Calculated properties

When MgMnPd6 (space group I4mm, tetragonal) is calculated with BEEF-vdW, the average DOS within approximately ±0.2 eV of the Fermi level is 0.903 states/eV per atom, the spin polarization around the Fermi energy is -4.22 % and the maximum atom-resolved spin moment is 4.001 μ_B. We ran v2-sregTM on Y3Ru2In (space group P4/mmm, tetragonal) (+2% axial strain in the [100] direction) and found that its average DOS within approximately ±0.2 eV of the Fermi level is 0.535 states/eV per atom. When HfZrMoS6 (space group P-31c) is calculated with r2SCAN+D3(BJ) (remark: doubtful: the cells may be in different spin or electronic states, so their differences needn't come from the stated change), the atomic volume is 21 Å^3/atom. When CuNbO3 (space group P2_1/c, monoclinic) (+1% biaxial strain parallel to (001)) is calculated with GGA-PBEsol, the 50th-percentile optical transition energy is 3.116 eV, the strain energy is 1.540 meV atom⁻¹ and the avg. in-plane stress (+ = tension) is 2.353 GPa. We ran PBEsol+SOC on NdSb2O4Cl (space group P4/mmm, tetragonal) (remark: doubtful: the average over energy may be far from the value at the Fermi level itself, and can even change the other way) and found that its average DOS within approximately ±0.2 eV of the Fermi level is 0.690 states/eV per atom. In the lab, CaS (Fm-3m) shows a density of 2.58 g/cm³ (oldhamite, specific gravity) and a = 5.689 Å (powder, X-ray diffraction). When rock-salt CaS (space group Fm-3m) is calculated with r²SCAN, the volumetric mass density is 2.581 g/cc, the mean distance to the closest neighbouring atom is 2.852 Å, the lattice parameter along the a axis is 5.704 Å and the mean Ca-site bond distance (CN = 6) is 2.852 Å. We ran r²SCAN on Mg2Y3Al (space group P-3m1, trigonal) and found that its average DOS within approximately ±0.2 eV of the Fermi level is 0.861 states/eV per atom, its G_VRH is 34.84 GPa, its aggregate Young's modulus Y (VRH) is 85.41 GPa, its C11 is 115.3 GPa, its C12 is 28.07 GPa and its C13 is 13.68 GPa. When Ba2CaAu (space group Pmmn, orthorhombic) (-0.8% biaxial strain parallel to (100)) is calculated with r²SCAN, the largest Ca–ligand distance in the first coordination shell is 2.954 Å and the strain along the (100) plane normal is 0.688 %. When Ru3Co (space group Imm2, orthorhombic) is calculated with HSE, the E_form is 0.2 eV/atom. We ran SevenNet-0 (machine-learned potential) on ZnSn3O4 (space group I4mm, tetragonal) (remark: doubtful: it includes the strain energy of another functional's geometry) and found that its E_form is -1.2 eV/atom. We ran r²SCAN on FeNi2Al3 (space group P4/mmm, tetragonal) and found that its average DOS within approximately ±0.4 eV of the Fermi level is 0.480 states/eV per atom. When RbCeTe2 (space group R-3m, rhombohedral) is calculated with M05-2X, the net magnetic moment μ is 0.2 Bohr magnetons per atom. When CoTeCl (space group P2_1/m, monoclinic) is calculated with SCAN, the orientationally averaged effective hole mass (harmonic average) is 1.591 m_e. We ran PBEsol+DMFT on VPd6In (space group P4/mmm, tetragonal) (at a pressure of 5 GPa) and found that its max. long-lived d moment (PM state) is 1.064 μ_B, its largest instantaneous d-shell moment m_inst is 2.152 μ_B and its mass enhancement m*/m is 1.872. We ran CHGNet 0.3.0 (machine-learned potential) on Ba3SrNi2Bi2O12 (space group P-4m2) and found that its atomic volume is 14 Å^3/atom. We ran HSE on InAl5AsSb5 (space group P3m1) and found that its computed minimum direct band gap is 1.166 eV.